Computed values

Calculations on rhombohedral Li3PS3 in R3m with SevenNet-l3i5 (machine-learned potential) (remark: without LO-TO splitting) yield a highest zone-center phonon of 396 cm-1.

Calculations on triclinic InGaTeS5 in P1 with PET-MAD-S 1.6 (machine-learned potential) (remark: without LO-TO splitting) yield a highest zone-center phonon of 384 cm-1.

With DFT-r2SCAN, we obtain for orthorhombic HfIrCu in Cmcm (remark: without LO-TO splitting) a highest zone-center phonon of 232 cm-1.

Calculations on triclinic MgBeSn2P2As2 in P1 (+3% biaxial strain in the (001) plane, other dimensions held) with PET-OMat-S (machine-learned potential) (remark: without LO-TO splitting) yield a highest zone-center phonon of 467 cm-1.

Calculations on tetragonal In5P2AsSb2 in I-4m2 with DFT-r2SCAN (remark: without LO-TO splitting) yield a highest zone-center phonon of 300 cm-1.

Calculations on monoclinic ScSbSeTe2 in C2/m with r²SCAN+D3(BJ) (remark: without LO-TO splitting) yield a highest zone-center phonon of 255 cm-1.

With DFT-r2SCAN, we obtain for MgYZn4 in Immm (remark: without LO-TO splitting) a highest zone-center phonon of 230 cm-1.

Calculations on rhombohedral PdAg2Sn4 in R-3m with DFT-r2SCAN (remark: without LO-TO splitting) yield a highest zone-center phonon of 176 cm-1.

With DFT-PBEsol, we obtain for orthorhombic RuAl2 in Fddd (at 2 GPa) (remark: without LO-TO splitting) a highest zone-center phonon of 477 cm-1.

Calculations on rhombohedral InAl3PSb3 in R3m with optPBE-vdW (remark: without LO-TO splitting) yield a highest zone-center phonon of 404 cm-1.

With DFT (LDA), we obtain for hexagonal RbScO2 in P63/mmc (at 6 GPa) (remark: without LO-TO splitting) a highest zone-center phonon of 629 cm-1.

Calculations on monoclinic NaYAs2O7 in C2 (+2% uniaxial strain along [100]) with DFT-r2SCAN (remark: without LO-TO splitting) yield a highest zone-center phonon of 915 cm-1.

With WC, we obtain for tetragonal BaY4Ca in P4/mmm (remark: without LO-TO splitting) a highest zone-center phonon of 171 cm-1.

Calculations on trigonal RhPt2Ga2 in P-3m1 with DFT-PBEsol (remark: without LO-TO splitting) yield a highest zone-center phonon of 233 cm-1.

With DFT-r2SCAN, we obtain for rhombohedral CsGeCl3 in R3m (remark: without LO-TO splitting) a highest zone-center phonon of 242 cm-1. When it is measured, the highest zone-centre phonon is 237 cm⁻¹ (powder, unpolarised Raman).

With SOGGA, we obtain for tetragonal PbSe2 in I4/mcm (at 1.5 GPa) (remark: without LO-TO splitting) a highest zone-center phonon of 266 cm-1.